Calculated properties

Ru3Pt (space group Imm2) (+0.75% biaxial strain in the (001) plane) was studied in r²SCAN, where its atomic volume equals 14.1 Å³/atom. Os₃NiSb₃As₅ (space group Pm, #6) (biaxially strained by -2% in the (001) plane) was studied in PBE, where its atomic volume equals 18.5 Å³/atom. In experiments on Li2Te (Fm-3m) at ambient pressure, the volume is 22.93 Å³/atom (diffraction). antifluorite Li₂Te (at 1.5 gigapascals) was studied in PBE, where its atomic volume equals 22.4 Å³/atom. Si₃C₂Ge (space group P3m1, #156) (at 3 gigapascals) was studied in LDA, where its atomic volume equals 12.8 Å³/atom. Measurements on unstrained NiSe (P63/mmc) find a volume of 15.51 Å³/atom (diffraction). Within r²SCAN, NiSe (space group P42/mmc) (-3% uniaxial strain along [001]) is found to have an atomic volume of 18.5 Å³/atom. GeSi₃C₃Sn (space group Pm, #6) was studied in PET-OMat-S (machine-learned potential), where its atomic volume equals 14.2 Å³/atom. FeCo₆Pt (space group P4/mmm, #123) (biaxially strained by -1.5% in the (110) plane) was studied in PET-OMat-S (machine-learned potential), where its atomic volume equals 11.3 Å³/atom. Within PBE, La₂MgIn₉ (space group P3̄m1, #164) (biaxially strained by +3% in the (0001) plane) is found to have an atomic volume of 28.2 Å³/atom. Within SevenNet-0 (machine-learned potential), In₂Al₂NAs₃ (space group Pm, #6) (under uniaxial strain of +1.2% in the [100] direction) is found to have an atomic volume of 21.7 Å³/atom. Within PBEsol, SnBiSbSe4 (space group R3m) (+2% uniaxial strain along [0001]) is found to have an atomic volume of 25.9 Å³/atom. Measurements on MgSiO3 (Pbca) find a volume of 10.43 Å³/atom (diffraction). Within rigid-ion Morse (force field), MgSiO₃ (space group C2/m, #12) is found to have an atomic volume of 9.5 Å³/atom. Experimentally, Zn3P2 (P42/nmc) at ambient pressure has a volume of 18.59 Å³/atom (diffraction). Zn₃P₂ (space group Pn3̄m, #224) (at 1.5 gigapascals) was studied in MACE-MPA-0 (machine-learned potential), where its atomic volume equals 18.3 Å³/atom. Within MACE-MPA-0 (machine-learned potential), Co2Pd (space group P-3m1) (-1.5% biaxial strain in the (0001) plane) is found to have an atomic volume of 12.4 Å³/atom. Experimentally, unstrained Cr2As (P4/nmm) has a volume of 13.64 Å³/atom (diffraction). Cr₂As (space group P4/nmm, #129) (biaxially strained by -2% in the (001) plane) was studied in LDA, where its atomic volume equals 12.0 Å³/atom. Within PET-OMat-S (machine-learned potential), SnBi (space group I-4m2) (+1.2% biaxial strain in the (100) plane) is found to have an atomic volume of 31.9 Å³/atom. Within PET-MAD-S 1.6 (machine-learned potential), CuPt-ordered Ga₂PAs is found to have an atomic volume of 21.5 Å³/atom.